{"compound": "Ba2AuN", "space_group": "R3m", "method": "PET-OMAD-S (machine-learned potential)", "remark": "without LO-TO splitting", "maximum zone-center phonon frequency (no LO-TO splitting) [cm^-1]": 322}
{"compound": "Ir2ZnGe", "space_group": "Fm-3m", "method": "SOGGA", "remark": "without LO-TO splitting", "maximum zone-center phonon frequency (no LO-TO splitting) [cm^-1]": 223}
{"compound": "Li2LaAlO4", "space_group": "I-42m", "system": "+0.8% biaxial strain in the (110) plane", "method": "PBEsol", "remark": "without LO-TO splitting", "maximum zone-center phonon frequency (no LO-TO splitting) [cm^-1]": 675}
{"compound": "VPSe", "space_group": "Immm", "method": "SevenNet-0 (machine-learned potential)", "remark": "without LO-TO splitting", "maximum zone-center phonon frequency (no LO-TO splitting) [cm^-1]": 326}
{"compound": "H2HgF4", "space_group": "No. 12", "system": "pressure: 6 GPa", "method": "rVV10", "remark": "doubtful: two programs disagree under rVV10; without LO-TO splitting", "maximum zone-center phonon frequency (no LO-TO splitting) [cm^-1]": 2228}
{"compound": "SrCaPt2Ga", "space_group": "No. 44", "system": "(010) biaxial strain, ε_∥ = -1.5%, ε_⊥ = 0", "method": "SevenNet-0 (machine-learned potential)", "remark": "without LO-TO splitting", "maximum zone-center phonon frequency (no LO-TO splitting) [cm^-1]": 186}
{"compound": "V3Mo5", "space_group": "No. 123", "system": "ε_biax = -0.5% in the (001) plane", "method": "r²SCAN", "remark": "without LO-TO splitting", "maximum zone-center phonon frequency (no LO-TO splitting) [cm^-1]": 309}
{"compound": "Zn6SnO8", "space_group": "No. 225", "method": "rigid-ion Morse (force field)", "remark": "without LO-TO splitting", "maximum zone-center phonon frequency (no LO-TO splitting) [cm^-1]": 832}
{"compound": "GaAl3SbAs3", "space_group": "P3m1", "method": "GFN1-xTB (tight binding)", "remark": "without LO-TO splitting", "maximum zone-center phonon frequency (no LO-TO splitting) [cm^-1]": 386}
{"compound": "chalcopyrite CdSnP2", "space_group": "I-42d", "method": "LDA", "remark": "without LO-TO splitting", "maximum zone-center phonon frequency (no LO-TO splitting) [cm^-1]": 349}
{"compound": "Ge3Si2C3", "space_group": "No. 42", "method": "r²SCAN", "remark": "without LO-TO splitting", "maximum zone-center phonon frequency (no LO-TO splitting) [cm^-1]": 731}
{"compound": "rocksalt strontium oxide", "space_group": "No. 225", "system": "(110) biaxial strain, ε_∥ = +2.4%, ε_⊥ = 0", "measured": "unstrained SrO (Fm-3m): highest zone-centre phonon 227 cm⁻¹ (infrared dielectric response)", "method": "PBEsol", "remark": "without LO-TO splitting", "maximum zone-center phonon frequency (no LO-TO splitting) [cm^-1]": 186}
{"compound": "MoCo3", "space_group": "No. 194", "system": "in the MoRh3 lattice", "method": "HSE06", "remark": "doubtful; without LO-TO splitting", "maximum zone-center phonon frequency (no LO-TO splitting) [cm^-1]": 274}
{"compound": "NiBi2", "space_group": "No. 12", "method": "r²SCAN", "remark": "without LO-TO splitting", "maximum zone-center phonon frequency (no LO-TO splitting) [cm^-1]": 211}
{"compound": "LiLuSTe", "space_group": "No. 156", "method": "HISS", "remark": "without LO-TO splitting", "maximum zone-center phonon frequency (no LO-TO splitting) [cm^-1]": 390}
{"compound": "RbCdCl3 (rubidium cadmium chloride)", "space_group": "No. 194", "system": "ε_biax = +1.5% in the (10-10) plane", "method": "PET-OMat-S (machine-learned potential)", "remark": "without LO-TO splitting", "maximum zone-center phonon frequency (no LO-TO splitting) [cm^-1]": 238}